{"formula": "CdB2PbO6", "sg": "R-3, rhombohedral", "xc": "r2SCAN", "average volume per atom [Å³/atom]": 11.3}
{"formula": "Ba2Cu3AgO4", "sg": "C2/m", "xc": "HSE06", "average volume per atom [Å³/atom]": 17.2}
{"formula": "BaCrNiAs2", "sg": "I-4m2, tetragonal", "case": "+1.2% biaxial strain in the (100) plane", "xc": "r²SCAN+rVV10", "remark": "doubtful", "average volume per atom [Å³/atom]": 21.1}
{"formula": "FrAgCu2Se2", "sg": "C2/m, monoclinic", "case": "+1% biaxial strain in the (010) plane", "xc": "r²SCAN+D3(BJ)", "average volume per atom [Å³/atom]": 31.4}
{"formula": "RbLiMgCl4", "sg": "I4mm", "xc": "PET-OMat-S (machine-learned potential)", "average volume per atom [Å³/atom]": 28.5}
{"formula": "In3AlN2SbP", "sg": "Cm", "xc": "PBEsol", "average volume per atom [Å³/atom]": 20.5}
{"formula": "SrMgPdSi2", "sg": "I-4m2, tetragonal", "xc": "r2SCAN", "average volume per atom [Å³/atom]": 19.8}
{"formula": "α-vanadium pentoxide", "case": "-1% biaxial strain in the (001) plane", "xc": "MACE-MPA-0 (machine-learned potential)", "average volume per atom [Å³/atom]": 14.2, "observed": "unstrained V2O5 (Pmmn): volume 12.65 Å³/atom (diffraction)"}